DFT results

alpha-lithium gallate (nonmagnetic calculation) was studied in r²SCAN+U+rVV10, where its crystallographic density Dx equals 5.18 g/cc. When LiGaO2 (orthorhombic, class 2mm, Pna21) is measured, the density is 4.19 g/cm³.
Within r²SCAN+U, MnVO4 (space group Cmmm) is found to have a magnetic moment of 0.67 μ_B/atom.
silver iodate (space group P2_1/c) was studied in r²SCAN, where its atomic volume equals 15.9 Å³ per atom. Measurements on AgIO3 (Pca21) find a volume of 15.94 Å³/atom (diffraction).
Within r²SCAN+D4, PBrCl2 (space group Pnma) is found to have an E_latt of 46.6 kJ mol⁻¹ and a non-dispersion-corrected lattice energy of 19.4 kJ mol⁻¹.
NaLu2PS2 (space group R-3m) was studied in r²SCAN+rVV10, where its magnetic moment equals 0.00 μ_B/atom.
TiNi6Si (space group P4/mmm) was studied in r²SCAN, where its crystallographic density Dx equals 8.16 g/cc, its formation energy with respect to competing phases equals 25 meV atom⁻¹, its energy of cohesion equals 5.08 eV/atom and its density of states at the Fermi level equals 0.33 per eV per atom.
Within HSE06 under pressure (with r²SCAN+rVV10's cells and pressures), Rb4CuAlTe4 (space group I222) is found to have a derivative of the HSE06 energy gap with respect to ln V of -3.48 eV and a HSE06 volume deformation potential of the minimum direct band gap of -3.48 eV.
PdSeS (space group P2_1) was studied in r²SCAN+rVV10, where its atomic volume equals 20.6 Å³ per atom.
Cs2NaP (space group P63/mmc) was studied in r²SCAN+rVV10, where its magnetic moment equals 0.00 μ_B/atom.
KTcO(PO4) (space group Fdd2) was studied in r²SCAN, where its largest atomic magnetic moment equals 1.11 μB, its magnetization equals 0.00 T and its FM stabilisation energy against the most favourable competing order equals -283 meV per magnetic atom.
BaGa2Se4 (space group Cccm) was studied in HSEsol, where its formation energy per atom equals -1.26 eV/atom.
SrCoTeO6 (space group P312) was studied in r²SCAN+U (remark: the magnetic order is undecided), where its magnetic moment equals 0.00 μ_B/atom.
AlAsO4 (space group I41md) was studied in GGA-PBE, where its atomic volume equals 9.3 Å³ per atom. In experiments on AlAsO4 (P3121), the volume is 13.61 Å³/atom (173 K, diffraction).
Ba3InCl3F6 (space group P6_3/m) was studied in r²SCAN, where its calculated Eg^dir equals 4.86 eV.
Within GGA-PBE, Be2B3 (space group I-4) is found to have an atomic volume of 6.9 Å³ per atom.
Within r²SCAN, AgInTe2 (space group I41/amd) is found to have an atomic volume of 27.3 Å³ per atom. In the lab, AgInTe2 (I-42d) shows a volume of 33.02 Å³/atom (diffraction).